LaGaGe (I41md): theory against experiment

Lattice constant c. Calculations give 14.5 Å with DFT-r2SCAN. Measurements give 14.581 Å (LaPtSi-type tetragonal, 300 K, powder XRD).

Lattice constant a. Calculations give 4.403 Å with DFT-r2SCAN. In the lab it is 4.354 Å (LaPtSi-type tetragonal, 300 K, powder XRD).